Calculated properties

## BiTlS₂ (R3̄m), uniaxial [112̄0] strain of -1.2%
GGA-PBEsol results
avg. transverse strain εT: 0.394 %

## HgCdPCl (Pmm2), -1.2% (010) biaxial strain
PBEsol+D3 results
calculated Eg^dir: 1.056 eV

## wurtzite MgO, lattice parameters set to ZnO values
SevenNet-0 (machine-learned potential) results
C44: 45.00 GPa
ν_VRH: 0.311
speed of sound (longitudinal, polycrystalline): 7.832 km s⁻¹
transverse elastic wave velocity in the polycrystal: 4.105 km s⁻¹
Debye temperature from elastic constants: 590.4 K
experiment: MgO (periclase, Fm-3m): transverse speed of sound = 6.05 km/s (298 K, isotropic aggregate (VRH)); unstrained MgO (periclase, Fm-3m): Debye temperature = 946 K (single crystal); unstrained MgO (rock salt, Fm-3m): Poisson's ratio = 0.182 (298 K, Hill average of single-crystal elastic constants, ultrasonic pulse), longitudinal speed of sound = 9.67 km/s (300 K, Hill average of single-crystal constants, ultrasonic pulse)

## Co₈Nb₃Ti (P4̄m2), -1% (001) biaxial strain
GGA-PBE results
atomic volume: 12 Å³ per atom

## TiO₂ (P4₂/mnm), lattice parameters set to SnO₂ values
rigid-ion Morse (force field) results
bulk modulus K: 108 GPa
experiment: unstrained TiO2 (rutile, P42/mnm): bulk modulus = 206 GPa

## Ga3AlO6 (R3)
GGA-PBEsol results
ρ: 5.845 g/cm³
⟨dNN⟩: 1.909 Å
lattice parameter a: 4.949 Å
c lattice constant: 13.34 Å
average distance from the Ga site to its 6 nearest neighbors: 2.005 Å

## Hf₂SrBaO₆ (Pmm2)
GGA-PBEsol results
calculated Eg^dir: 3.786 eV

## AlCu (Pm3̄m)
r²SCAN results
atomic volume: 13 Å³ per atom
experiment: AlCu (C2/m): volume = 14.03 Å³/atom (diffraction)

## MoWNb₂Se₈ (Pmm2)
GFN1-xTB (tight binding) results
atomic volume: 18 Å³ per atom

## ReVSr₂O₆ (Fm3̄m)
GGA-PBEsol results
average DOS within approximately ±0.2 eV of the Fermi level: 0.421 states/eV per atom
spin polarization near EF: -2.71 %
Voigt–Reuss–Hill shear modulus: 99.09 GPa
aggregate Young's modulus Y (VRH): 254.5 GPa
C11: 362.4 GPa
C12: 113.3 GPa

## ZrHfPb₂O₆ (P4mm), +1% (100) biaxial strain
GGA-PBEsol results
remark: doubtful
directional harmonic mean hole mass ⟨1/mh*⟩⁻¹: 0.578 mₑ

## ZrHfN₂ (P4/mmm)
BLYP results
atomic volume: 12 Å³ per atom

## Cr₄OS₃I₄ (Pmm2)
LDA results
formation energy from the elements: -0.9 eV/atom

## NiMnHf₂ (P4/mmm)
GGA-PBE results
atomic volume: 16 Å³ per atom

## NbTi₂N₃ (Immm), +2.25% (001) biaxial strain
GGA-PBEsol results
atomic volume: 10 Å³ per atom

## HgMg₃STe₃ (Pmm2), uniaxial [100] strain of -0.5%
LAK results
directional harmonic mean hole mass ⟨1/mh*⟩⁻¹: 0.411 mₑ

## Sn₂Cu₂AuAg₃ (Amm2), -2.25% equibiaxial strain in (001), other strain components zero
PBE+D3(BJ) results
average DOS within approximately ±0.2 eV of the Fermi level: 0.254 states/eV per atom

## AlY₂Sc₂N₅ (R3m), +0.75% (0001) biaxial strain
GGA-PBEsol results
strain energy per atom: 1.693 meV atom⁻¹
mean in-plane stress (negative in compression): 3.198 GPa

## cubic perovskite GaLaO₃, P = 6 GPa
MACE-MPA-0 (machine-learned potential) results
minimum optical phonon frequency ω_min at the Γ point (imaginary modes negative): 78.44 cm-1

## Zr3Mo2Si3 (P63/mcm)
GGA-PBEsol results
average DOS within approximately ±0.4 eV of the Fermi level: 0.568 states/eV per atom

## InScSb₂S₆, atomically thin sheet
GGA-PBEsol results
remark: doubtful
conduction band minimum below the vacuum level: 4.9 eV

## cotunnite-type CaF₂
SevenNet-0 (machine-learned potential) results
formation energy from the elements: -3.9 eV/atom
experiment: CaF2 (Fm-3m): formation enthalpy = -290 kcal/mol, or -4.19 eV/atom (298 K)

## Ti₂ZrBa₃Se₉ (P4mm), -2.4% (100) biaxial strain
GGA-PBEsol results
atomic volume: 25 Å³ per atom

## h-BN (P6₃/mmc), uniaxial [11̄00] strain of +2%
GFN1-xTB (tight binding) results
remark: without LO-TO splitting
highest optical phonon frequency at Γ: 1227 cm-1
experiment: unstrained BN (hexagonal, AA' stacking, P63/mmc): highest zone-centre phonon = 1366 cm⁻¹ (Raman spectroscopy)